Computed values

Crystal & Space group & System & experimental value & Theory & Result \\
\hline
CuAlSe2 & Pmc21 & - & CuAlSe2 (I-42d): volume = 21.54 Å³/atom (diffraction) & DFT-HSE06 & volume 21.9 Å³ per atom \\
lead zinc tungstate & R3 & - & - & DFT-r2SCAN & formation energy -1.79 eV per atom \\
HHfNO & Pnma & - & - & DFT-r2SCAN & density 9.28 g/cm³; cohesive energy 6.14 eV/atom \\
FeGa$_{4}$N$_{5}$ & Cmc2$_{1}$ & - & - & r2SCAN+rVV10 & computed band gap 2.07 eV \\
ordered CsGe$_{0.25}$Si$_{0.75}$ & Cc & - & - & DFT-HSE06 & computed band gap 2.03 eV \\
AuEu$_{3}$O$_{6}$ & P$\bar{1}$ & - & - & DFT-r2SCAN & formation energy -2.47 eV per atom \\
F$_{6}$FeMgNa$_{2}$ & C2/m & - & - & DFT-r2SCAN & formation energy -3.05 eV per atom \\
Ag$_{3}$O$_{12}$P$_{3}$Sm & Fm$\bar{3}$c & - & - & DFT-r2SCAN & density 4.81 g/cm³; energy above competing phases 64 meV/atom \\
Ba$_{2}$CuInLaO$_{7}$ & I4mm & - & - & DFT-r2SCAN & magnetic moment 0.00 μB per atom \\
CrN$_{5}$Sr$_{2}$V & Cc & - & - & DFT-r2SCAN & density 4.35 g/cm³; energy above competing phases 62 meV/atom; cohesive energy 5.00 eV/atom \\
B$_{2}$CoFe$_{5}$ & C2/m & double counting: fixed, kelvin: 1200 & - & PBEsol+DMFT at 1200 K with a fixed double counting, paramagnetic & paramagnet's gap by DMFT 0.0 eV; paramagnet's largest lasting local moment along one axis by DMFT 2.0 μB; largest instantaneous local moment along one axis by DMFT 2.46 μB \\
Fe$_{2}$O$_{8}$SiSr$_{3}$ & Pmc2$_{1}$ & transition: Néel & - & r2SCAN+U fit to orders, Monte Carlo & Néel temperature by the fit to orders 516 K \\
GaPSi$_{2}$ & Pmm2 & - & - & DFT-r2SCAN & magnetic moment 0.00 μB per atom \\
HfI$_{7}$TaTe & P$\bar{1}$ & - & - & DFT-HSE06 & computed band gap 0.94 eV \\
F$_{4}$MgSn & P3m1 & - & - & DFT-PBE & density 2.66 g/cm³; energy above competing phases 75 meV/atom; cohesive energy 4.37 eV/atom \\
Cs$_{6}$Fe$_{2}$O$_{5}$ & C2/m & - & - & r2SCAN+rVV10 & formation energy -1.47 eV per atom \\
BiCsSr & F$\bar{4}$3m & - & - & DFT-HSE06 & computed least direct gap 1.49 eV \\
Pd$_{3}$Sb$_{2}$Sn$_{7}$ & P$\bar{3}$m1 & - & - & DFT-PBE & density 7.53 g/cm³; energy above competing phases 98 meV/atom; cohesive energy 3.41 eV/atom; states at Fermi level 0.53 per eV per atom \\
rocksalt yttrium antimonide & Fm$\bar{3}$m & - & formation enthalpy = -249.3 kJ/mol (powder, high-temperature direct synthesis calorimetry) & DFT-r2SCAN & formation energy -1.40 eV per atom \\
nickel monoboride & Pnma & - & NiB (Cmcm): band gap = 0 eV (metallic, no gap) & DFT-r2SCAN & computed band gap 0.00 eV \\
Rh3Pt2Ge3 & Pbam & no spin & - & DFT-r2SCAN & computed band gap 0.00 eV \\
Na$_{2}$O$_{6}$Sr$_{2}$ & I2$_{1}$3 & - & - & DFT-r2SCAN & volume 13.3 Å³ per atom \\
defect chalcopyrite zinc aluminum selenide & - & - & - & DD-r2SCANH with spin-orbit coupling & excess of the least direct gap over the band gap by DD-r2SCANH 0.00 eV \\
IrLaSSe$_{2}$ & Pnma & - & - & DFT-HSE06 & computed least direct gap 1.11 eV \\